Experimentally, MgFe2O4 (spinel, Fd-3m) has a saturation moment per atom of 0.157 μB (extrapolated to 0 K). According to HSE06, MgFe2O4 (I41/amd) has a net magnetic moment μ of 0.00 μ_B/atom.
At the PBE level, rhombohedral CsO3Cl (No. 160) (-1.5% equibiaxial strain in (11-20)) (remark: without LO-TO splitting) shows a highest Γ-point phonon frequency of 879 cm-1.
At the HSE06 level, orthorhombic ordered Ge0.5Sn0.25Si0.25O2 (No. 47) shows a calculated lowest direct band-gap energy E_dir of 3.462 eV.
According to LDA, MnSiN2 (Pna21) has a max. atomic spin moment ms of 4.098 μ_B.
Experiment gives BN (P63/mmc) an optical gap of 5.96 eV (deep-UV photoluminescence). According to PBE+D3, w-BN (P63mc) has a calculated E_gap of 5.23 eV.
At the PBE level, tetragonal Sr2TiRuO6 (No. 87) shows a N(E) within ~0.4 eV of EF of 0.286 states/eV per atom, a DOS spin polarization near EF of -53.78 % and a max. atomic spin moment ms of 1.369 μ_B.
At the PBEsol level, Li5NbO5 (C2/m) shows an atomic volume of 9.6 Å3/atom.
At the PBE level, tetragonal Si2P2O (No. 139) shows an E_form of -0.67 eV atom⁻¹.
At the RPBE+D3 level, trigonal ordered In0.5Al0.5N (No. 156) (-0.5% equibiaxial strain in (0001)) shows a hole effective mass mh* harmonically averaged over directions of 0.440 m0.
At the PBE level, trigonal ordered Ge0.5Si0.5O2 (No. 150) (remark: doubtful) shows a hole effective mass mh* harmonically averaged over directions of 2.164 m0.
At the PBE+D3(BJ) level, trigonal ordered NbS0.75Se0.75Te0.5 (No. 156) (remark: doubtful) shows a N(E) within ~0.4 eV of EF of 0.775 states/eV per atom.
According to PBE, hexagonal Ni2In (under 2 GPa) has a relative volume change of -1.482 %.
According to PBE, L12-ordered NiPd3 (remark: doubtful) has a net magnetic moment μ of 0.37 μ_B/atom.
At the r2SCAN+rVV10 level, monoclinic ordered Sn0.75Ge0.25Se (No. 6) (+0.5% equibiaxial strain in (001)) shows a hole effective mass mh* harmonically averaged over directions of 0.308 m0, a total energy per atom referenced to zero strain of 0.274 meV/atom and an avg. in-plane stress (+ = tension) of 0.397 GPa.
At the MACE-MPA-0 (machine-learned potential) level, orthorhombic ordered Zr0.5Ti0.5TaSi2 (No. 25) (remark: without LO-TO splitting) shows a highest Γ-point phonon frequency of 378 cm-1.
According to SevenNet-0 (machine-learned potential), rhombohedral PbGeCO (No. 160) has an E_form of 0.31 eV atom⁻¹.
According to AM05, tetragonal trimolybdenum phosphide (No. 121) (ε_[001] = -2.25%, uniaxial) has a N(E) within ~0.4 eV of EF of 0.683 states/eV per atom.
At the r2SCAN+D3(BJ) level, trigonal ordered GaSe0.625S0.375 (No. 156) shows a calculated lowest direct band-gap energy E_dir of 1.601 eV.
At the PBEsol+SOC level, a sheet of WSSe (+3.2% biaxial strain in its plane) (remark: doubtful) shows a hole effective mass mh* harmonically averaged over directions of 1.713 m0.
At the GFN1-xTB (tight binding) level, rhombohedral ordered In0.5Ga0.5N (No. 166) (remark: without LO-TO splitting) shows a highest Γ-point phonon frequency of 361 cm-1.
According to PBE, cubic VWFe21C6 (No. 216) has an atomic volume of 9.9 Å3/atom.
At the HSE06@PBE level, trigonal HfSSe (No. 156) shows a calculated lowest direct band-gap energy E_dir of 2.541 eV.
At the r2SCAN+rVV10 level, FeCr2O4 (Fd-3m) (+2% biaxial strain in the (001) plane) shows a max. atomic spin moment ms of 3.247 μ_B.
According to rev-vdW-DF2, hexagonal MoVS4 (No. 187) (+3% equibiaxial strain in (0001)) has a lattice parameter along the a axis of 3.259 angstrom, a lattice constant c of 11.94 angstrom, a ρ of 4.161 g/cm^3, a mean nearest-neighbor separation of 2.405 angstrom, a minimum distance from V to its nearest neighbors of 2.380 angstrom and a longest V–neighbour distance in the first coordination sphere of 2.380 angstrom.
At the PBEsol level, monoclinic Ge2In2STe4 (No. 8) shows a N(E) within ~0.2 eV of EF of 0.301 states/eV per atom.
At the PET-MAD-S 1.6+D3(BJ) (machine-learned potential) level, MoWS2Se2 (P-6m2) (+1.5% biaxial strain in the (0001) plane, other dimensions held) shows a total energy per atom referenced to zero strain of 7.474 meV/atom and an avg. in-plane stress (+ = tension) of 3.913 GPa.
According to LDA, monoclinic CaVAsO6 (No. 8) (biaxially strained by +1% in the (001) plane, cell otherwise fixed) (remark: doubtful) has a hole effective mass mh* harmonically averaged over directions of 6.503 m0.
According to r2SCAN, monoclinic Na2LaYO4 (No. 12) (ε_[100] = -2%, uniaxial) (remark: doubtful) has a hole effective mass mh* harmonically averaged over directions of 1.516 m0.
At the PBE level, a sheet of MoTe2 (+1% biaxial strain in its plane) (remark: without LO-TO splitting) shows a highest Γ-point phonon frequency of 279 cm-1.
In experiments on unstrained NiAl (Pm-3m), the volume is 11.96 Å³/atom (diffraction). At the PBEsol level, B2 NiAl (Pm-3m) (+1.5% biaxial strain in the (111) plane) shows an atomic volume of 12.0 Å3/atom.
At the vdW-DF-cx level, tetragonal Sr2TiNbO6 (No. 123) (-1% equibiaxial strain in (001)) shows a N(E) within ~0.2 eV of EF of 0.197 states/eV per atom.
At the PBE level, monoclinic ordered Hf0.5Ti0.5Ge0.5Si1.5 (No. 5) shows a lattice parameter along the a axis of 4.989 angstrom, a b lattice parameter of 8.555 angstrom, a lattice constant c of 5.071 angstrom, a ρ of 6.751 g/cm^3, a mean nearest-neighbor separation of 2.620 angstrom and an interaxial angle β in the conventional cell of 119.4 deg.